Task: estimate the HSE06 hybrid DFT result for Al4 Ba1 Se7 in Pc, no. 7 (structure relaxed with r2SCAN+rVV10).
Answer: calculated direct band gap 3.33 eV

Q: What does PBE0 give for Ge1 Li2 Zn1 in F-43m, no. 216?
A: The calculated direct band gap is 1.80 eV.

Task: estimate the r2SCAN meta-GGA result for cotunnite (PbCl2).
Answer: enthalpy of formation -1.40 eV per atom
In the lab, PbCl2 (Pnma) shows a formation enthalpy of -85.9 kcal/mol (single crystal, 298 K, emf).

Task: estimate the B3LYP result for Ag1 I2 O8 V1 in Pccn, no. 56 (remark: it relaxed far from the starting structure).
Answer: unit-cell edge length a 10.803 Å, lattice constant b 19.346 Å and lattice constant c 14.336 Å

Task: estimate the MACE-MPA-0 (a learned potential that was trained on PBE), at its own relaxed structure and not DFT's result for greenockite (CdS).
Answer: enthalpy of formation -0.64 eV per atom
When it is measured, the formation enthalpy is -162 kJ/mol (α (hexagonal), 298 K).

Task: estimate the optB88-vdW result for magnetite (Fe3O4) in Fd-3m, no. 227 (remark: the same as without the splitting, since it is a metal in optB88-vdW).
Answer: highest zone-centre mode frequency (LO/TO splitting included) 611 1/cm

Q: What does r2SCAN meta-GGA give for CuAu-type NbIr?
A: The shear modulus (isotropic average) is 108 GPa, the Young's modulus of a randomly oriented polycrystal is 287 GPa, the polycrystalline Poisson's ratio ν is 0.327, the second-order elastic constant C33 is 471 GPa, the second-order elastic constant C44 is 134 GPa and the second-order elastic constant C66 is 47.8 GPa.
In the lab, it shows a Young's modulus of 268 GPa (L1_0).

Task: estimate the optB88-vdW result for face-centered cubic Pd.
Answer: V/N 15.3 Å³/atom
In the lab, Pd (Fm-3m) shows a volume of 14.75 Å³/atom (diffraction).

Q: What does r2SCAN meta-GGA give for inverse Heusler Fe2CoSi?
A: The V/N is 10.8 Å³/atom.

Task: estimate the r2SCAN meta-GGA result for ferroelectric LiNbO3 in R3c.
Answer: incompressibility 117 GPa
Experiment gives LiNbO3 (R3c) a bulk modulus of 117.38 GPa (trigonal, single crystal, 298 K, Hill average of single-crystal constants, adiabatic, ultrasonic pulse).

Q: What does revPBE+D3 give for Bi2 Mn1 Te4 in R-3m, no. 166 (remark: D3 may have made this false; without LO-TO splitting)?
A: The top zone-centre optical mode is 156 1/cm.

Task: estimate the r2SCANh result for ureyite (NaCrSi2O6).
Answer: unit-cell edge length a 9.566 Å, lattice constant b 8.691 Å, lattice constant c 5.269 Å and beta 107.73 deg
As measured, NaCrSi2O6 (C2/c) has a = 9.579, b = 8.722, c = 5.267 Å (single crystal, 297 K, single-crystal X-ray diffraction, on the paper's own axes).

Task: estimate the vdW-DF-cx result for D88 Zr5Si3.
Answer: longitudinal wave velocity vl 6.51 km s⁻¹, transverse sound velocity 3.82 km s⁻¹ and TD 473 K
Experimentally, it has a Debye temperature of 434 K (calorimetric, low-temperature specific heat).

Q: What does HSE06+D3 give for Heusler Ru2MnGa?
A: The V/N is 12.9 Å³/atom.

Q: What does RPBE give for rock-salt RbCl in Fm-3m, no. 225?
A: The calculated band gap is 4.86 eV.
In the lab, it shows a band gap of 8.3 eV.

Q: What does HSE06+D3 give for Ge1 Li2 Pb1 S4 in I-42m, no. 121?
A: The V/N is 19.7 Å³/atom.